Calculated properties

| compound | space group | system | theory | remark | result | lab value |
|---|---|---|---|---|---|---|
| Cu2HgGeTeS2Se | Cm, #8 | - | DFT-HSE06 | doubtful: it includes the strain energy of another functional's geometry | excess enthalpy over a mechanical mixture of Cm Cu2HgGeS3Se and Cm Cu2HgGeTe3Se 24.29 meV/atom | - |
| Ti6Al2N | P-3m1, #164 | - | vdW-DF2 | - | calculated VBM–CBM gap 0.00 eV | - |
| Rb3O4F | I4/mmm, #139 | - | DFT-r2SCAN | - | density of states within about 0.2 eV of the Fermi energy 1.441 states/eV per atom | - |
| Hg3Zn2STe4 | Cm, #8 | - | PET-MAD-S 1.6 (machine-learned potential) | - | volume per atom 30.5 Å^3/atom | - |
| In5P2As3 | I-4m2, #119 | with the lattice vectors of In5P2Sb3 | DFT-r2SCAN | - | calculated VBM–CBM gap 0.00 eV | In5P2As3 (alloy, F-43m): band gap 0.79 eV (film, 77 K, photoluminescence) |
| KIrSe2 | P-3m1, #164 | - | optB88-vdW | - | C13 34.92 GPa; C33 88.62 GPa; C44 29.54 GPa; Hill-averaged Poisson ratio 0.278; isotropic aggregate VP 3.841 km s⁻¹; polycrystalline transverse sound velocity 2.131 km s⁻¹ | - |
| Pd2CuZn | P4mm, #99 | - | OFR2 | - | volume per atom 13.4 Å^3/atom | - |
| Zn3S2Se | R3m, #160 | ε_biax = +3% in the (0001) plane | DFT-r2SCAN | - | volume per atom 21.5 Å^3/atom | - |